First-principles data

When ScGeSbTe4 (R3m) (biaxially strained by +2% in the (0001) plane) is calculated with r2SCAN+rVV10, the E(ε) − E(0) is 5.554 meV atom⁻¹ and the average in-plane stress (tensile positive) is 1.462 GPa.
When a sheet of InTe is calculated with PBE+D4, the conduction band minimum below the vacuum level is 4.0 eV.
When NaAu3S2 (C2/m) is calculated with PET-MAD-S 1.6 (machine-learned potential) (remark: without LO-TO splitting), the maximum zone-center phonon frequency (no LO-TO splitting) is 361 1/cm.
When cobalt diiodide (CoI2) (R-3m) (at p = 3 GPa) is calculated with rev-vdW-DF2, the V/N is 25 A^3/atom.
We ran BLYP on magnesium tin nitride (MgSnN2) (R3m) and found that its incompressibility is 96 GPa.
When ordered MgSn0.5Si0.5N2 (C2) is calculated with r2SCAN meta-GGA (remark: doubtful), the harmonic average of the effective mass of holes over crystal directions is 4.085 m_0.
When Ga2SbAs (P3m1) is calculated with PET-OMAD-S (machine-learned potential), the V/N is 26 A^3/atom.
When AgIn (Pm) (biaxially strained by +1.6% in the (001) plane) is calculated with r2SCAN meta-GGA, the average DOS within approximately ±0.2 eV of the Fermi level is 0.298 states/eV per atom, the E(ε) − E(0) is 2.754 meV atom⁻¹ and the average in-plane stress (tensile positive) is 1.237 GPa.
We ran rev-vdW-DF2 on CdCl2-type nickel diiodide (remark: not the ground state) and found that its V/N is 29 A^3/atom.
When Ti2HfMoSi4 (Pmm2) is calculated with r2SCAN+rVV10 (remark: doubtful: it includes the strain energy of another functional's geometry), the formation energy is -0.4 eV/atom.
We ran GGA-PBE on Nb3N5 (Cmcm) (+3.6% [100] uniaxial strain) and found that its harmonic average of the effective mass of holes over crystal directions is 0.636 m_0, its E(ε) − E(0) is 11.03 meV atom⁻¹ and its stress along the uniaxial loading direction (positive for tension) is 7.880 GPa.
When Mn2IrCo (C2/m) (+3% biaxial strain in (001), no Poisson relaxation) is calculated with GGA-PBEsol (remark: not the ground state), the average nearest-neighbor distance is 2.487 Å, the minimum distance from Mn to its nearest neighbors is 2.444 Å and the longest Mn bond length in the first coordination shell is 2.637 Å.
When CuZr (Pm-3m) (-0.8% uniaxial strain along [110]) is calculated with GGA-PBEsol, the V/N is 17 A^3/atom.
When vanadium dioxide (VO2) (Pbca) is calculated with GGA-PBEsol, the maximum local spin moment is 1.048 μ_B.
We ran optB88-vdW on ordered TlBr0.5Cl0.5 (P4/mmm) and found that its electron band mass is 0.26 m_0.
When NbSSe (P-6m2) is calculated with DFT-LDA, the V/N is 20 A^3/atom.
We ran PET-MAD-S 1.6 (machine-learned potential) on TiMo3CN3 (P3m1) ([1-100]–[0001] shear strain: +1.12%) and found that its E(ε) − E(0) is 0.647 meV atom⁻¹ and its shear stress σs is 1.901 GPa.
We ran HSE06@PBE on a 2D sheet of ordered GaSe0.25S0.75 (uniaxial strain εyy = +1.6%, y in-plane and ⊥ shortest lattice vector) and found that its calculated smallest valence-to-conduction band gap at the same k-point is 3.071 eV.
We ran r2SCAN meta-GGA on rutile titania (P4_2/mnm) (biaxially strained by -1% in the (001) plane) and found that its E(ε) − E(0) is 2.544 meV atom⁻¹ and its average in-plane stress (tensile positive) is -3.985 GPa.
We ran PET-OMat-S (machine-learned potential) on Cr2SbCl (R-3m) (remark: without LO-TO splitting) and found that its maximum zone-center phonon frequency (no LO-TO splitting) is 172 1/cm.
When Cs2Zn3N2Se (P6/mmm) is calculated with MACE-MPA-0+D3(BJ) (machine-learned potential), the elastic stiffness constant C11 is 60.93 GPa, the elastic stiffness constant C12 is 62.51 GPa, the elastic stiffness constant C13 is -0.58 GPa, the elastic stiffness constant C33 is 38.02 GPa and the elastic stiffness constant C44 is -11.23 GPa.
When a 2D sheet of BiSbSe3 (uniaxially strained by -2% along a shortest lattice vector) is calculated with DFT-LDA, the E(ε) − E(0) is 2.458 meV atom⁻¹ and the uniaxial stress (tension positive) is -1.400 N/m.
When MgO (F-43m) is calculated with GGA-PBE, the V/N is 12 A^3/atom. Experimentally, MgO (Fm-3m) has a volume of 9.35 Å³/atom (300 K, diffraction).
We ran r2SCAN meta-GGA on ScTaGa2As2 (F222) and found that its average DOS within approximately ±0.2 eV of the Fermi level is 0.364 states/eV per atom.